At the HSE06 hybrid DFT level, Zn2TeS [Cm] shows a computed lowest direct bandgap of 2.11 eV.

At the r2SCAN+U level, FeInHf2O6 [P21/c] shows a formation energy of -2.90 eV atom⁻¹.

According to r2SCAN+U, FeTi(BO3)2 [R-3] has a ρ_calc of 3.96 g/cc.

According to r2SCAN meta-GGA, Li4RhH4 [I4/m] has a bulk modulus B0 of 42 GPa.

According to r2SCAN meta-GGA, V4Mn3C2 [I4/mmm] has a formation energy of -0.36 eV atom⁻¹.

As measured, VSi2 (hexagonal, P6222) has a density of 4.7 g/cm³. At the r2SCAN meta-GGA level, VSi2 (vanadium disilicide) [I4/mmm] shows a ρ_calc of 4.72 g/cc, a crystal binding energy relative to isolated atoms of 5.06 eV atom⁻¹ and a D(EF) of 0.378 per eV per atom.

According to r2SCAN+rVV10, Cu2PSe4F [C2/m] has a formation energy of -0.52 eV atom⁻¹.

According to r2SCAN+rVV10, Ag4WTe4 [P-1] has a volume per atom of 24.8 Å³/atom.

According to r2SCAN+rVV10, Cs3RbCdCr3Br12 [R-3] has a formation energy of -1.45 eV atom⁻¹.

According to HSE06 hybrid DFT, KSrGeNbO6 [P4/nmm] has a computed electronic band gap of 4.54 eV.

At the r2SCAN meta-GGA level, Be4BC2 [R-3m] shows a rigidity modulus of 166 GPa and an elastic modulus of 394 GPa.

According to r2SCAN meta-GGA, Rb2BaI4 [I-42d] has a rigidity modulus of 7 GPa and an elastic modulus of 17 GPa.

Experiment gives PdCu (Pm-3m) a volume of 13.34 Å³/atom (diffraction). According to r2SCAN meta-GGA, B2 PdCu [Pm-3m] has a volume per atom of 13.2 Å³/atom.

According to r2SCAN meta-GGA, Ag2Cd5SnO8 [I4/mmm] has a ρ_calc of 8.09 g/cc, an energy above the convex hull of competing phases of 155 meV/atom, a crystal binding energy relative to isolated atoms of 3.34 eV atom⁻¹ and a D(EF) of 0.15 per eV per atom.

According to r2SCAN meta-GGA, BaInAlSi [Amm2] has a formation energy of -0.37 eV atom⁻¹.

At the derived from r2SCAN and from the RPA on formation and cohesion (on r2SCAN's orbitals) level, VP (vanadium phosphide) [I41md] shows a discrepancy in energy of formation between the random-phase approximation and the exchange-correlation functional of 0.04 eV atom⁻¹.

At the r2SCAN+rVV10 level, K3Ag3P2 [R-3m] shows a bulk modulus B0 of 31 GPa.

According to r2SCAN meta-GGA, NbInSn [P4/nmm] has a formation energy of -0.02 eV atom⁻¹.

At the r2SCAN meta-GGA level, ScRe2C2 [P-3m1] shows a volume per atom of 11.5 Å³/atom.

At the derived from diffusion Monte Carlo on cohesion (with LDA's fixed nodes) and from the RPA on formation and cohesion (on r2SCAN's orbitals) level, NaI [P63/mmc] shows a RPA underbinding in the cohesive energy of 0.09 eV atom⁻¹.

At the diffusion Monte Carlo on cohesion (with LDA's fixed nodes, against r2SCAN) level, BaAl2Sb2O7 [R32] shows a diffusion Monte Carlo correction to the cohesive energy of 0.01 eV atom⁻¹.

At the r2SCAN meta-GGA level, NbGe6 [P6/mmm] shows a magnetic moment of 0.00 μ_B/atom.

According to r2SCAN meta-GGA, MgCdSi [Pnma] has a ρ_calc of 4.58 g/cc, an energy above the convex hull of competing phases of 162 meV/atom, a crystal binding energy relative to isolated atoms of 2.42 eV atom⁻¹ and a D(EF) of 0.17 per eV per atom.

According to r2SCAN+rVV10, PaTe2 [P-3m1] has a ρ_calc of 7.00 g/cc, an energy above the convex hull of competing phases of 74 meV/atom and a crystal binding energy relative to isolated atoms of 4.93 eV atom⁻¹.